DFT results

Formula  Space group  Method  Result  measured
RbKGeSe3  #2  r2SCAN+rVV10  formation energy -1.02 eV per atom  -
TiPt4Al3  Pmma  r²SCAN  absorption of a small sphere in water (400 to 700 nm) 14 μm²/μm³; absorption of a small sphere in water (700 to 1350 nm) 4.7 μm²/μm³  -
barium nickel phosphide BaNi2P2  #139  r²SCAN  electrons per atom (filled shells, Ba 5p) 6.0; band centre from the Fermi level (filled shells, Ba 5p) -13.80 eV; electrons per atom (filled shells, Ni 3d) 8.9; band centre from the Fermi level (filled shells, Ni 3d) -2.55 eV; electrons per atom (filled shells, P 3p) 4.1; band centre from the Fermi level (filled shells, P 3p) -4.00 eV  -
lead selenide (PbSe)  #186  r2SCAN+rVV10  hydrostatic bulk modulus 34.9 GPa  PbSe (Fm-3m): bulk modulus = 54.1 GPa
uranium americium oxide UAmO4  #166  r2SCAN+U  electron density of states mass 4.6 m_e; effective density of conduction states at 300 K 2.5e+20 per cm³; distance to the next conduction band of its spin 0.03 eV; distance to the conduction bottom of the other spin 0.54 eV; hole mass 3.4 m_e; hole density of states mass 3.4 m_e  -
barium palladium arsenide BaPd3As2  #12  r²SCAN  interband ε2 (3 eV) 7.9; interband ε2 (5 eV) 6.5  -
copper indium titanium telluride Cu3InTiTe4  #11  HSE  calculated least direct gap 1.42 eV; calculated band gap with spin-orbit coupling 0.93 eV; calculated least direct gap with spin-orbit coupling 1.40 eV  -
NaBiWMoO8  #82  HSE  calculated least direct gap 4.43 eV; calculated band gap with spin-orbit coupling 3.47 eV; calculated least direct gap with spin-orbit coupling 3.82 eV  NaBiWMoO8 (alloy, I41/a): band gap = 3.24 eV (optical absorption)